DFT results

According to r2SCAN+SOC, IrCoLa in Imma (at 10 GPa) has an average volume per atom of 16.5 Å3/atom.

According to PET-OMat-S (machine-learned potential), CoV11 in Immm (+1.2% [001] uniaxial strain) has an average volume per atom of 13.1 Å3/atom.

According to DFT-r2SCAN, Al3RuHf2 in P6_3/mmc has an average volume per atom of 16.7 Å3/atom.

At the HSE06+D3 level, LaF2I in R-3m shows an average volume per atom of 22.5 Å3/atom.

According to r2SCAN+D3(BJ), C8H20AuF6N4P in C2/m has an average volume per atom of 9.0 Å3/atom. As measured, it has a volume of 9.40 Å³/atom (90 K, diffraction).

At the DFT-r2SCAN level, TaLaMg2O6 in R-3 shows an average volume per atom of 12.8 Å3/atom.

At the PET-OMat-S+D3(BJ) (machine-learned potential) level, C20H16Br2 in P-1 shows an average volume per atom of 10.3 Å3/atom. In the lab, it shows a volume of 10.60 Å³/atom (133 K, diffraction).

According to DFT-PBEsol, GaFe5Ti4 in P4/mmm has an average volume per atom of 12.2 Å3/atom.